CsK3O(NO2)2 in Immm by DFT (r2SCAN) -> average volume per atom 21 Å³/atom
4H-tin(IV) sulfide by HSE06+D3 -> magnetization M 0.0 μB/atom
Ag<sub>7</sub>Br<sub>9</sub> in No. 44 by HSEsol -> magnetization M 0.0 μB/atom
PbI2 in Pa-3 by r2SCAN+rVV10 -> computed VBM–CBM gap 2.5 eV [observed: PbI2 (P-3m1): band gap = 2.55 eV]
Mn<sub>2</sub>NiSi<sub>6</sub> in No. 65, no spin by DFT (PBE) -> computed VBM–CBM gap 0.0 eV
Mn<sub>2</sub>CrO<sub>6</sub> in No. 136 by DFT (r2SCAN) -> E<sub>f</sub> -2.1 eV per atom
BiAsO<sub>3</sub> in No. 2 by DFT (r2SCAN) -> E<sub>f</sub> -1.3 eV per atom
Na<sub>2</sub>Pb<sub>2</sub>Fe<sub>5</sub>O<sub>11</sub> in No. 1 by r2SCAN+rVV10 -> magnetization M 0.2 μB/atom
Rb2AlH3 in P63mc by DFT (r2SCAN) -> magnetization M 0.0 μB/atom
ZrSnF6 in R-3 by r2SCAN+U -> average volume per atom 21 Å³/atom [observed: ZrSnF6 (P2/c): volume = 13.83 Å³/atom (295 K, diffraction)]
Na<sub>3</sub>Lu<sub>2</sub>Cl<sub>9</sub> in No. 1 by r2SCAN+rVV10 -> calculated density 3.49 g/cm³, decomposition energy (negative if stable) 25 meV/atom, crystal binding energy relative to isolated atoms 4.14 eV per atom
UEu2P3 in Immm by DFT (r2SCAN) -> average volume per atom 25 Å³/atom
Y<sub>2</sub>Se<sub>3</sub> (yttrium sesquiselenide) in No. 70 by hybrid DFT (HSE06) -> computed VBM–CBM gap 2.1 eV
CeMgF<sub>6</sub> in No. 148 by DFT (r2SCAN) -> calculated density 3.67 g/cm³, decomposition energy (negative if stable) 36 meV/atom, crystal binding energy relative to isolated atoms 5.26 eV per atom
Co<sub>2</sub>BeSi in No. 225 by PBEsol, at 300 K with vibrations -> PBEsol volume at 300 K including vibrational effects 9.44 Å³/atom
W<sub>3</sub>MoB<sub>2</sub> in No. 65, no spin by DFT (r2SCAN) -> modulus of rigidity 171 GPa, Young's modulus 438 GPa
SrAc<sub>2</sub>O<sub>4</sub> in No. 166 by DFT (r2SCAN) -> magnetization M 0.0 μB/atom
Mn<sub>4</sub>Al<sub>3</sub>Si<sub>5</sub> in No. 99 by DFT (PBEsol) -> computed VBM–CBM gap 0.0 eV
Au<sub>7</sub>P<sub>10</sub>I in No. 162 by DFT (PBE) -> calculated density 7.86 g/cm³, decomposition energy (negative if stable) -32 meV/atom, crystal binding energy relative to isolated atoms 3.36 eV per atom
FeF<sub>5</sub> in No. 87 by r2SCAN+U -> calculated density 3.20 g/cm³, total density of states (TDOS) at E<sub>F</sub> 0.747 per eV per atom
CaAl2ThO6 in P21/m by hybrid DFT (HSE06) -> average volume per atom 10 Å³/atom
ReRuAl<sub>2</sub> in No. 129 by DFT (r2SCAN) -> calculated density 10.26 g/cm³, decomposition energy (negative if stable) 6 meV/atom, crystal binding energy relative to isolated atoms 5.84 eV per atom, total density of states (TDOS) at E<sub>F</sub> 0.31 per eV per atom
SmMgSn<sub>2</sub> in No. 123 by DFT (r2SCAN) -> E<sub>f</sub> -0.5 eV per atom
SrHgO<sub>2</sub> in No. 166 by DFT (PBE) -> average volume per atom 21 Å³/atom [observed: SrHgO2 (P3221): volume = 20.14 Å³/atom (diffraction)]